Calculated properties

- GeF2 (P2_12_12_1), -1% (100) biaxial strain: rev-vdW-DF2 (remark: doubtful) electron effective mass 1.28 m_e
- W4Nb (I4/mmm): GGA-PBE density of states within about 0.2 eV of the Fermi level 0.350 states/eV per atom, Drude plasma energy (mean over directions) 5.939 eV, Drude plasma energy (in the basal plane) 6.097 eV, Drude plasma energy (along c) 5.610 eV, resistivity times mean free path, ρλ (mean over directions) 12.33 10⁻¹⁶ Ω m², resistivity times mean free path, ρλ (in the basal plane) 11.69 10⁻¹⁶ Ω m²
- ordered Sn0.5Si0.5O2 (C2), at p = 4 GPa: DFT-LDA (remark: doubtful) hole mass (harmonic mean over directions) 6.383 m_e
- Dy2Co3Si5 (C2/c): GGA-PBE volume 15 Å³/atom [observed: volume 14.69 Å³/atom (diffraction)]
- Ga3AlP2As2 (Cm): PET-OMat-S (machine-learned potential) formation energy -0.4 eV/atom
- Ti5Si3 (P63/mcm): PBE+rVV10L theoretical band gap 0.0 eV [observed: band gap 0 eV (metallic, no gap)]
- ordered FeS0.5Te0.5, two-dimensional crystal: PBE+U (remark: doubtful: a missing or small moment may come from starting with too little spin, or none) work function 4.0 eV
- PbVS3 (Pm-3m): GGA-PBEsol formation energy -0.5 eV/atom
- C (Fd-3m), +1.5% biaxial strain in the (111) plane, other dimensions held: GGA-PBEsol energy relative to the unstrained cell 9.153 meV/atom, mean in-plane stress, positive in tension 17.96 GPa
- La3GeN3O2 (Fmm2): MACE-MPA-0 (machine-learned potential) formation energy -1.9 eV/atom
- Hf3Sn2Se6Te4 (P3m1), fixed Hf3Ti2Se6Te4 cell: vdW-DF density of states within about 0.4 eV of the Fermi level 0.349 states/eV per atom
- NaLiFe2Sb2 (P4mm): GGA-PBEsol density of states within about 0.2 eV of the Fermi level 0.486 states/eV per atom, largest spin moment on one atom 2.292 μB
- ordered AlP0.75As0.25 (R3m): GW (G₀W₀@PBEsol) theoretical band gap 2.0 eV
- SrNi2AuGe (P4/nmm): GGA-PBE volume 19 Å³/atom
- BaCaF2Cl2 (P4mm): DFT-LDA lattice constant a 4.038 Å, lattice constant c 6.887 Å, density 4.233 g/cm³, mean distance to the nearest neighbour 2.592 Å, shortest distance from F to its first shell of neighbours 2.351 Å, longest distance from F to its first shell of neighbours 3.004 Å
- TaMoS2Se2 (P3m1): GGA-PBE (remark: doubtful: it includes the strain energy of another functional's geometry) formation energy -0.8 eV/atom
- W2N (P-31m), +1% (0001) biaxial strain: optB88-vdW theoretical band gap 0.0 eV
- TiCoSi4 (F222), at p = 20 GPa: GGA-PBEsol volume 11 Å³/atom
- ordered Si0.5Ge2.5N4 (Pm): GGA-PBEsol (remark: doubtful) hole mass (harmonic mean over directions) 6.885 m_e
- TiCu (Amm2): PET-OMAD-S (machine-learned potential) volume 14 Å³/atom [observed: TiCu (P4/mmm): volume 14.08 Å³/atom (diffraction)]
- KScZr2O6 (Amm2): SevenNet-0 (machine-learned potential) (remark: without LO-TO splitting) highest zone-center phonon 772 cm-1
- GaI3, sheet: PET-OMAD-S (machine-learned potential) (remark: without LO-TO splitting) highest zone-center phonon 206 cm-1
- HgZnSeTe (P3m1), +3% (11-20) biaxial strain: r²SCAN volume 30 Å³/atom
- CuPt-ordered In2PAs (R3m), +3% biaxial strain in the (0001) plane: GGA-PBE strain normal to the (0001) plane -1.615 %
- WGeO4 (Pnna), +0.5% (010) biaxial strain: GGA-PBE electron effective mass 2.07 m_e
- Si2GeO6 (C2), +1.6% (001) biaxial strain: r²SCAN (remark: doubtful) hole mass (harmonic mean over directions) 3.218 m_e
- LaYO3 (P3m1), -2.4% (0001) biaxial strain: GGA-PBEsol lattice constant a 3.688 Å, lattice constant c 6.080 Å, density 6.393 g/cm³, mean distance to the nearest neighbour 2.293 Å, strain normal to the (0001) plane 2.830 %
- MgHg2ZnSe4 (P-4m2): SevenNet-l3i5 (machine-learned potential) volume 28 Å³/atom
- MnPdCo2 (P4mm), -0.75% uniaxial strain along [001]: GGA-PBE lattice constant a 2.799 Å, lattice constant c 13.00 Å, density 9.107 g/cm³, mean distance to the nearest neighbour 2.516 Å, shortest distance from Co to its first shell of neighbours 2.410 Å, longest distance from Co to its first shell of neighbours 2.902 Å
- Sn2GeSeTe2 (P3m1): PET-OMat-S (machine-learned potential) lowest optical phonon at the zone centre (negative if imaginary) 43.16 cm⁻¹
- ordered Sn0.125Ge0.125Si0.75 (R3m): r²SCAN volume 22 Å³/atom
- InGaAlAs3 (P3m1): SevenNet-0 (machine-learned potential) elastic constant C44 17.86 GPa